Crystal & Symmetry & Case & Method & Remark & Result & measured \\
\hline
Si & C2/m & +2% uniaxial strain along [100] & DFT-PBEsol & - & lowest zone-centre optic mode frequency (negative when imaginary) 72.66 cm⁻¹; Tr(κ_L)/3 at 300 K 48.01 W/(m K); Tr(κ_L)/3 at 300 K with zero isotopic mass variance 49.49 W/(m K) & unstrained Si (diamond, Fd-3m): thermal conductivity 1.5 W/(cm K) \\
Zr3Si4C7 & R3m & - & DFT-r2SCAN & - & lowest zone-centre optic mode frequency (negative when imaginary) -43.83 cm⁻¹ & - \\
antifluorite Li2S & Fm-3m & - & HSEsol & - & theoretical electronic band gap 4.21 eV & - \\
Be2Si2P3As & C2 & - & PET-OMat-S (machine-learned potential) & - & V/N 17.4 Å^3/atom & - \\
TiGeN2O & Cc & - & AM05 & - & average high-frequency dielectric constant 4.879; static refractive index n(0) averaged over directions 2.209 & - \\
Sc2GaAlN4 & P4mm & - & HISS & - & V/N 10.1 Å^3/atom & - \\
YPdP & P63/mmc & - & MN12-SX & doubtful & electronic density of states near the Fermi level (within about 0.2 eV) 0.245 states/eV per atom & - \\
V2IrC & R3m & +1% uniaxial strain along [11-20] & DFT-r2SCAN & - & V/N 11.4 Å^3/atom & - \\
chalcostibite CuSbS2 & Pnma & +1% uniaxial strain along [001], other dimensions held & DFT-r2SCAN & - & strain energy per atom 0.404 meV atom⁻¹; tension-positive uniaxial stress 0.596 GPa & - \\
RbC2O2 & C2/m & - & DFT-r2SCAN & doubtful: it relaxed to a cell whose proportions differ from the given one's by over 8% & static k value 5.5 & - \\
CsBrF2 & Pnnm & - & r2SCAN+D4 & - & V/N 27.3 Å^3/atom & - \\
BaHfAs2 & R-3m & - & rev-vdW-DF2 & - & lowest zone-centre optic mode frequency (negative when imaginary) 78.59 cm⁻¹ & - \\
CuCdGaSe3 & Cm & - & DFT-HSE06 & - & theoretical electronic band gap 0.86 eV & - \\
TiMo2Al9 & Fmmm & - & DFT-HSE06 & - & electronic density of states near the Fermi level (within about 0.4 eV) 0.257 states/eV per atom & - \\
zinc blende BeO & - & +2% biaxial strain in the (110) plane, other dimensions held & DFT-HSE06 & - & theoretical electronic band gap 8.51 eV & unstrained BeO (wurtzite, P63mc): band gap 10.6 eV \\
CaAgSeCl & R-3m & - & HSE06+D3 & - & lattice parameter along the a axis 4.273 angstrom; unit cell dimension c 37.57 angstrom; ρ_calc 4.401 g/cm³; average nearest-neighbor distance 2.749 angstrom & - \\